Crystal & Symmetry & Case & Functional & Remark & Highest zone-center phonon frequency [cm⁻¹] & lab value \\
\hline
Li2BiNbO6 & Amm2 & - & SevenNet-0 (machine-learned potential) & without LO-TO splitting & 842 & - \\
HfTe$_2$ & P$\bar{3}$m1 & - & optB88-vdW & without LO-TO splitting & 174 & - \\
half-Heusler CoNbSb & - & - & PET-OMAD-S (machine-learned potential) & without LO-TO splitting & 223 & - \\
CoMnNb$_2$Sb$_2$ & R3m & - & PBE & without LO-TO splitting & 302 & - \\
NbS$_5$Ta & I4mm & - & MACE-MPA-0 (machine-learned potential) & without LO-TO splitting & 473 & - \\
TaAl & P4/mmm & - & revPBE & without LO-TO splitting & 295 & - \\
AsGaLuP & Pmm2 & +1.6% biaxial strain in the (010) plane, other dimensions held & PET-OMat-S (machine-learned potential) & without LO-TO splitting & 288 & - \\
B$_4$ThTi & Cmmm & on the lattice of ThVB4 & PBEsol & without LO-TO splitting & 891 & - \\
BaSrZr2O6 & Fm-3m & - & LDA & without LO-TO splitting & 844 & - \\
scheelite-type NaO$_4$Re & - & +3.6% biaxial strain in the (001) plane, other dimensions held & PBEsol & without LO-TO splitting & 959 & - \\
Sc2La & Fd-3m & - & PET-OMAD-S (machine-learned potential) & without LO-TO splitting & 148 & - \\
Al3As2Sb & P3m1 & -1% biaxial strain in the (0001) plane & SevenNet-0+D3(BJ) (machine-learned potential) & without LO-TO splitting & 347 & - \\
tetragonal Si$_2$W & - & - & PBEsol & without LO-TO splitting & 447 & Si2W (I4/mmm): highest zone-centre phonon 450 cm⁻¹ (film, Raman scattering) \\
AsCd$_2$RbS & I$\bar{4}$m2 & - & PBE+D3(BJ)+U & without LO-TO splitting & 302 & - \\
AlNiRuTi & P4mm & - & PET-OMat-S (machine-learned potential) & without LO-TO splitting & 389 & - \\
Rh & P6$_3$/mmc & - & PBE & without LO-TO splitting & 236 & - \\